Within PBE0@PBE, WMoSe2Te2 in P-6m2, No. 187 is found to have a calculated maximum bandgap in the neighbourhood of the Fermi energy of 1.900 eV and a calculated HOMO-LUMO gap of 1.900 eV. In2GaAsSb2 in P3m1, No. 156 was studied in DFT-PBE, where its min. optical phonon freq. at Γ (imag. as negative) equals 32.08 cm⁻¹. Ta2Nb2As3P in P1, No. 1 was studied in DFT-PBE, where its near-Fermi-level density of states (DOS, window half-width ≈ 0.4 eV) equals 0.232 states/eV per atom and its ΔH_mix relative to Nb4As3P (C2) and Ta4As3P (C2) equals -2.367 meV atom⁻¹. The (110) facet of CoNiAl2 in P4/mmm, No. 123 (thickness t = 6.1 Å) was studied in EAM (force field), where its surface energy σ equals 2.5 J m⁻². ZrHf5C2N4 in C2/m, No. 12 was studied in DFT-PBE, where its average volume per atom equals 12 Å3/atom. Within PBE0@PBE, the (110) surface of zinc-blende CdS in F-43m (12.5 Å film) is found to have a calculated direct gap Eg,dir of 3.149 eV. When bulk CdS (zincblende, F-43m) is measured, the band gap is 2.53 eV (0 K, direct). HgGeSe2 in Pmn21, No. 31 was studied in hybrid DFT (HSE06), where its calculated direct gap Eg,dir equals 1.059 eV. Within DFT-PBE, the (0001) facet of C40 TaSi2 (thickness t = 13.2 Å) is found to have a surface energy σ of 2.4 J m⁻². SnGeSi2C4 in Pm, No. 6 was studied in PET-MAD-S 1.6 (machine-learned potential), where its ΔH_mix relative to SnSiC2 (R3m) and GeSiC2 (R3m) equals 23.81 meV atom⁻¹. ZrSn2GeSi2N8 in Pm was studied in DFT-PBE, where its avg. distance from Sn to its 4 NNs equals 2.046 Å and its avg. distance from Zr to its 4 NNs equals 2.026 Å. Within PBE+D3(BJ), the neutral Mo vacancy in MoNbS4 in P-6m2, No. 187 (24-atom supercell at -1.2% (0001) epitaxial strain) is found to have a near-Fermi-level density of states (DOS, window half-width ≈ 0.4 eV) of 0.700 states/eV per atom. Within PBE+D3(BJ), a free-standing 2D crystal of HfZrS3Se in Pm, No. 6 (2 ML) is found to have a calculated direct gap Eg,dir of 0.752 eV. In2Al3GaN6 in Cm, No. 8 was studied in DFT-PBEsol (remark: doubtful: it includes the strain energy of another functional's geometry), where its ΔH_mix relative to InGa2N3 (Cm) and InAl2N3 (Cm) equals 0.381 meV atom⁻¹. Within DFT (r2SCAN), the (010) facet of AlNbO4 in Pbcn, No. 60 (thickness t = 16.9 Å) is found to have a mean nearest-neighbour (NN) spacing of 1.848 Å, an extent of the slab's atomic coordinates along the surface normal of 15.73 Å and a shortest nearest-neighbor distance of 1.764 Å. Within DFT-PBEsol, the (100) facet of beta-CuAlO2 (thickness t = 10.4 Å) is found to have a mean nearest-neighbour (NN) spacing of 1.771 Å, an extent of the slab's atomic coordinates along the surface normal of 9.467 Å and a shortest nearest-neighbor distance of 1.692 Å. Within DFT-PBEsol, the (10-10) facet of TiNb3Ru6Al2 in P-3m1, No. 164 (thickness t = 11.3 Å) is found to have a mean nearest-neighbour (NN) spacing of 2.557 Å, an extent of the slab's atomic coordinates along the surface normal of 9.936 Å and a shortest nearest-neighbor distance of 2.469 Å. Within DFT-PBE, the (110) facet of δ′-Ti2N in I41/amd, No. 141 (thickness t = 7.3 Å) (remark: doubtful: it includes the strain energy of another functional's geometry) is found to have a surface energy σ of 2.7 J m⁻². Within DFT-PBE, the (110) facet of L10 TiGa (thickness t = 9.8 Å) is found to have an electron work function of 4.0 eV. Within DFT-PBEsol, Ti4Pt4Si3Ge in P-43m (remark: doubtful) is found to have an average ε∞ of 18.29 and a static refractive index n(0) averaged over directions of 4.277. Within PBE+D3(BJ), a neutral O interstitial in Al2CS in R3m (28-atom cell, from the pure elements) (remark: doubtful: it includes the strain energy of another functional's geometry) is found to have a defect formation energy of -1.3 eV. Within PW91, half-Heusler ScPdSb is found to have an average volume per atom of 22 Å3/atom. Within DFT-PBEsol, the (001) facet of rocksalt HfN (thickness t = 13.6 Å) is found to have an electron work function of 2.4 eV. Measurements on HfN (Fm-3m) find a work function of 3.7 eV. Within r2SCAN+rVV10, the (010) facet of In2GaSb3 in Imm2, No. 44 (thickness t = 6.8 Å) is found to have a calculated energy gap of 0.2 eV. Within DFT-PBEsol, Sn substituting for Ga in GaAlNP in P3m1 (1 in 9) is found to have an energy of substitution of 2.2 eV. Within DFT-PBEsol, the (100) facet of LaBiOSe2 in P4/nmm, No. 129 (thickness t = 4.1 Å) is found to have an ionization potential (IP) of 5.4 eV. The (001) facet of InScAl2O6 in P21/c, No. 14 (thickness t = 7.7 Å) was studied in DFT-PBE, where its E_vac − E_CBM equals 4.6 eV. Within DFT (r2SCAN), a substitutional Mn impurity at the Hg site (next to 3 S and 1 Te) in Hg3S2Te in P3m1, No. 156 (site fraction 1/12) is found to have a cell parameter a of 4.316 Å, a lattice parameter c of 10.65 Å, an average bond length at the dopant site (4 nearest neighbors) of 2.543 Å and a relative change in volume per atom of -1.441 %. Within WC, the (100) facet of rutile (TiO2) (thickness t = 6.9 Å) is found to have an ionization potential (IP) of 7.8 eV. Measurements on TiO2 (P42/mnm) find an ionisation energy of 8.2 eV ((110) face). The (110) facet of zincblende BP in F-43m, No. 216 (thickness t = 16.0 Å) was studied in hybrid DFT (HSE06), where its calculated direct gap Eg,dir equals 2.320 eV. Experimentally, BP (F-43m) has a smallest direct gap of 4.25 eV (film, photo- and electroreflectance). A substitutional Bi impurity at the Ge site (next to 4 Ge) in SnGe in P3m1, No. 156 (site fraction 1/12) was studied in DFT-PBE, where its energy of substitution equals 0.2 eV. Within DFT-PBE, the (110) facet of beta-NiAl (thickness t = 6.1 Å) is found to have a near-Fermi-level density of states (DOS, window half-width ≈ 0.2 eV) of 0.555 states/eV per atom. Within DFT-PBEsol, Pt2CdGa3 in Pn-3m, No. 224 is found to have a heat of formation of -0.4 eV per atom.